First-principles data

We ran DFT-r2SCAN on HfB (hafnium monoboride) (space group Cmcm, #63) (spin-restricted) and found that its volume is 12.9 Å³/atom.

We ran DFT-r2SCAN on Ta7Nb8C16Po (space group P-1) and found that its volume is 11.5 Å³/atom.

When AlCdSbTe (space group Pmm2, #25) is calculated with r2SCAN+rVV10, the volume is 31.7 Å³/atom.

We ran DFT-r2SCAN on Cu2HgSe2SiTe2 (space group C2, #5) and found that its volume is 25.2 Å³/atom.

We ran DFT-r2SCAN on NiSnS (nickel tin sulfide) (space group P2_13, #198) and found that its volume is 17.0 Å³/atom.

We ran r2SCAN+rVV10 on B2Ba2ClLuO6 (space group P2_1/m, #11) and found that its volume is 15.4 Å³/atom.

When Cu2MgSnS4 (space group Pmn21) is calculated with DFT-r2SCAN, the volume is 20.6 Å³/atom.

We ran DFT-r2SCAN on Zr6Co16Ge7 (space group Fm-3m) and found that its volume is 13.4 Å³/atom.

Measurements on RbNbO3 (P-1) find a volume of 17.24 Å³/atom (diffraction). When triclinic rubidium niobate is calculated with DFT-r2SCAN, the volume is 17.5 Å³/atom.

We ran DFT-r2SCAN on AgNb31N32 (space group Pm-3m) and found that its volume is 10.8 Å³/atom.

When Mn2Ru7 intermetallic (space group P-3m1, #164) is calculated with DFT-r2SCAN, the volume is 13.6 Å³/atom.

In the lab, LaMn2Si2 (I4/mmm) shows a volume of 17.96 Å³/atom (diffraction). We ran DFT-r2SCAN on LaMn2Si2 (lanthanum manganese silicide) (space group I4/mmm, #139) and found that its volume is 18.5 Å³/atom.

We ran r2SCAN+U on Mg2FeF6 (magnesium iron fluoride) (space group P4_2/mnm, #136) and found that its volume is 11.3 Å³/atom.

When alpha-NaO2V is calculated with DFT-r2SCAN, the volume is 10.3 Å³/atom.

We ran DFT-r2SCAN on ZnBeS2 (zinc beryllium sulfide) (space group I-42d, #122) and found that its volume is 16.8 Å³/atom.

Experiment gives KSmGeSe4 (P21) a volume of 28.80 Å³/atom (298 K, diffraction). We ran r2SCAN+rVV10 on KSmGeSe4 (space group P21) and found that its volume is 28.5 Å³/atom.

We ran DFT-r2SCAN on C24NV36 (space group Pmm2, #25) (spin-restricted) and found that its volume is 9.7 Å³/atom.

Experimentally, Cd (P63/mmc) has a volume of 21.59 Å³/atom (diffraction). We ran DFT-r2SCAN on hcp Cd (space group P63/mmc) (no spin) and found that its volume is 22.1 Å³/atom.

When PbSn7 intermetallic (space group P-43m, #215) is calculated with DFT-r2SCAN, the volume is 36.2 Å³/atom.

When Th5As4Se (space group Immm) is calculated with r2SCAN+rVV10, the volume is 26.7 Å³/atom.

When AsO2Tl (space group Cc, #9) is calculated with rev-vdW-DF2, the volume is 19.1 Å³/atom.

We ran r2SCAN+rVV10 on Sc4TaRu5 intermetallic (space group P4/mmm, #123) and found that its volume is 16.0 Å³/atom.

Experimentally, BaCrO4 (Pnma) has a volume of 15.38 Å³/atom (diffraction). We ran r2SCAN+rVV10 on barite-type barium chromate(VI) and found that its volume is 15.1 Å³/atom.

When Bi2InS4 (bismuth indium sulfide) (space group R-3m, #166) is calculated with r2SCAN+rVV10, the volume is 25.0 Å³/atom.